Computed values

Q: What does OFR2 give for ZnBr$_2$ [#142]?
A: The volume is 28.9 Å³/atom.
In experiments on ZnBr2 (I41/acd), the volume is 29.42 Å³/atom (diffraction).

Task: estimate the revPBE result for Ta$_2$NiS$_5$ [#63] (remark: it relaxed far from the starting structure).
Answer: volume 28.6 Å³/atom

Task: estimate the revPBE+D3 result for Ag$_2$In$_2$GeSe$_6$ [#9].
Answer: volume 25.1 Å³/atom
In experiments on it, the volume is 25.76 Å³/atom (diffraction).

Task: estimate the HSE06+D3 result for CeNi$_2$Al$_3$ [#191].
Answer: volume 15.8 Å³/atom

Task: estimate the r2SCANh result for Tl$_2$Hg$_3$Te$_4$ [#15].
Answer: volume 34.1 Å³/atom
As measured, it has a volume of 31.42 Å³/atom (293 K, diffraction).

Task: estimate the r2SCAN0 result for LaNi$_{12}$B$_6$ [#36].
Answer: volume 10.0 Å³/atom
Experiment gives it a volume of 10.37 Å³/atom (diffraction).

Q: What does rVV10 give for Mo$_5$Ge$_3$ [#193]?
A: The volume is 15.8 Å³/atom.

Q: What does PBE+U give for GaMo4S8 [F-43m]?
A: The volume is 21.4 Å³/atom.
Experiment gives it a volume of 17.77 Å³/atom (diffraction).

Q: What does hybrid DFT (HSE06) give for γ-WO$_3$?
A: The volume is 13.9 Å³/atom.
Experimentally, it has a volume of 13.22 Å³/atom (diffraction).

Q: What does optB88-vdW give for Sr(NO$_3$)$_2$ [#205]?
A: The volume is 13.0 Å³/atom.
As measured, Sr(NO3)2 (Pa-3) has a volume of 13.09 Å³/atom (diffraction).

Q: What does r2SCAN+D3 give for BiTeI [#156]?
A: The volume is 38.6 Å³/atom.

Task: estimate the DFT-PBEsol result for ε-FeSi [P213].
Answer: volume 10.7 Å³/atom

Task: estimate the PBEsol, at 300 K with vibrations, on the crystal relaxed again in that result for cubic Sc$_2$O$_3$ [#206].
Answer: volume 11.8 Å³/atom
As measured, Sc2O3 (Ia-3) has a volume of 11.96 Å³/atom (diffraction).

Q: What does r2SCAN+D3 give for CsCl-type TlCl (remark: D3 may have made this false)?
A: The volume is 27.6 Å³/atom.
Measurements on TlCl (Pm-3m) find a volume of 29.68 Å³/atom (diffraction).

Task: estimate the BLYP result for LuAg$_2$ [#139].
Answer: volume 21.9 Å³/atom

Task: estimate the vdW-DF3-opt2 result for β-AgI [#186].
Answer: volume 34.8 Å³/atom
Experiment gives it a volume of 34.03 Å³/atom (diffraction).

Q: What does revPBE+D3 give for stannite Cu$_2$CoSnS$_4$ (remark: D3 may have made this false)?
A: The volume is 18.6 Å³/atom.
Experiment gives it a volume of 19.63 Å³/atom (diffraction).

Task: estimate the r2SCAN+D4 result for delafossite CuInO2 [R-3m].
Answer: volume 13.6 Å³/atom
In experiments on it, the volume is 13.60 Å³/atom (diffraction).

Q: What does vdW-DF2 give for uraninite (UO$_2$)?
A: The volume is 14.5 Å³/atom.
In the lab, it shows a volume of 13.63 Å³/atom (diffraction).

Q: What does BLYP give for NdPO$_4$ [#14]?
A: The volume is 13.0 Å³/atom.
Experiment gives it a volume of 12.14 Å³/atom (diffraction).

Task: estimate the DFT-PBE result for diaspore (AlO(OH)) [#62].
Answer: volume 7.6 Å³/atom
Measurements on it find a volume of 7.37 Å³/atom (diffraction).

Q: What does DFT (r2SCAN) give for orthorhombic perovskite AgNbO$_3$ [#57]?
A: The volume is 12.2 Å³/atom.
When it is measured, the volume is 12.15 Å³/atom (292 K, diffraction).

Task: estimate the OFR2 result for rock-salt ThS.
Answer: volume 22.9 Å³/atom
Experiment gives it a volume of 22.93 Å³/atom (diffraction).

Q: What does HSE06+D3 give for α-Cs3Sb2Cl9 [P321]?
A: The volume is 32.0 Å³/atom.
Experiment gives it a volume of 33.68 Å³/atom (diffraction).